Calculated properties

Task: estimate the PBEsol+D3(BJ) result for rhombohedral Sb2Se2Te (R-3m, No. 166) (strained +4.5% in shear between [11-20] and [0001]).
Answer: min. optical phonon freq. at Γ (imag. as negative) 56.09 cm⁻¹

Q: What does HSE06+D3(BJ) give for 1T-VTe2 (P-3m1, No. 164) ((0001) in-plane biaxial strain of -4.5%, no out-of-plane cell relaxation)?
A: The net magnetic moment μ is 0.49 μ_B/atom.

Task: estimate the GGA-PBEsol result for rhombohedral CaScSeS (R3m, No. 160) (remark: without LO-TO splitting).
Answer: ω_max(Γ) 300 cm⁻¹

Q: What does r²SCAN give for CuAu-ordered InCuTe2 (P-4m2)?
A: The mean atomic volume is 30.4 A^3/atom.
When InCuTe2 (I-42d) is measured, the volume is 29.33 Å³/atom (diffraction).

Q: What does GGA-PBEsol give for tetragonal GaB2N2P (I-4m2, No. 119) ((001)-plane biaxial strain: +1.2%)?
A: The cell length a is 3.011 angstrom, the lattice parameter c is 12.83 angstrom, the ρ is 4.292 g/cc, the mean nearest-neighbour distance is 1.785 angstrom, the min. Ga–1NN distance is 1.925 angstrom and the longest Ga–X distance (X = first-shell neighbor) is 1.925 angstrom.

Task: estimate the HSE result for tetragonal Li2TlAsS4 (I-42m, No. 121).
Answer: computed band-gap energy 2.26 eV

Task: estimate the HSE12 result for cubic PtMn (Pm-3m, No. 221) (constrained to the NiMn lattice) (remark: without LO-TO splitting).
Answer: ω_max(Γ) 291 cm⁻¹

Task: estimate the HSE result for orthorhombic CsH2I (Pmmn, No. 59) ((001)-plane biaxial strain: +0.8%).
Answer: computed band-gap energy 5.49 eV

Q: What does SG4 give for cubic Pd2P (Fm-3m, No. 225)?
A: The N(E) within ~0.2 eV of E_F is 0.686 states/eV per atom, the average band velocity magnitude at E_F is 5.632 10⁵ m/s, the isotropic shear modulus μ (Hill approximation) is 42.51 GPa, the VRH-averaged elastic modulus E is 118.5 GPa, the single-crystal elastic constant C11 is 238.2 GPa and the single-crystal elastic constant C12 is 160.4 GPa.

Q: What does r²SCAN give for orthorhombic WV2TaC4 (Pmm2, No. 25)?
A: The computed band-gap energy is 0.00 eV.

Task: estimate the LDA result for orthorhombic Ba2Cd2Cu4ZnHg (C222, No. 21).
Answer: N(E) within ~0.4 eV of E_F 0.509 states/eV per atom

Q: What does LAK give for orthorhombic Co2N (Pnnm, No. 58) (strained +1.8% in shear between [010] and [100])?
A: The N(E) within ~0.2 eV of E_F is 0.751 states/eV per atom.

Q: What does HSE give for orthorhombic BaSrMg (Imma, No. 74)?
A: The N(E) within ~0.2 eV of E_F is 1.072 states/eV per atom.

Task: estimate the PET-MAD-S 1.6 (machine-learned potential) result for In6GaAs7 (R3m).
Answer: single-crystal elastic constant C44 22.28 GPa, Voigt-Reuss-Hill Poisson ratio ν_VRH 0.303, Vickers hardness H_V from an empirical formula 3.862 GPa, speed of sound (longitudinal, polycrystalline) 4.050 km s⁻¹, shear sound speed (polycrystalline) 2.155 km s⁻¹ and Debye temperature from elastic wave velocities 237.1 K

Task: estimate the r2SCAN+D3(BJ) result for rhombohedral Sr2GaAl (R3m, No. 160).
Answer: incompressibility 27 GPa

Q: What does DD-r2SCANH give for monoclinic Sc2GaN3 (C2/c, No. 15) (constrained to the Sc2InN3 lattice)?
A: The computed E_g (direct) is 2.602 eV.